Calculated properties

According to r²SCAN+rVV10, RbIn4Br5 [P4/mmm, no. 123] has a crystallographic density Dx of 5.07 g/cm^3, an energy relative to the most stable decomposition products of 49 meV/atom and a crystal binding energy relative to isolated atoms of 2.83 eV per atom.
In the lab, AlO2H (Pnma) shows a volume of 7.38 Å³/atom (diffraction). In the lab, AlO2H (boehmite, Cmcm) shows a formation enthalpy of -983.57 kJ/mol, or -2.5485 eV/atom (298 K). According to the learned potential PET-MAD, at its own relaxed structure and not DFT's, AlO2H [R3m, no. 160] has a MLIP-relaxed volume of 7.90 Å3/atom, an E_f (MLIP energies, MLIP-relaxed geometries) of -2.479 eV per atom and an energy relative to competing phases from a machine-learning potential at its own optimized geometries of 24 meV/atom.